## 1T-PdSe2, +2% [1-100] uniaxial strain, lateral dimensions fixed
HSEsol results
calculated bandgap energy: 0.0 eV
experiment: unstrained PdSe2 (Pbca): band gap 0.4 eV (powder, resistivity)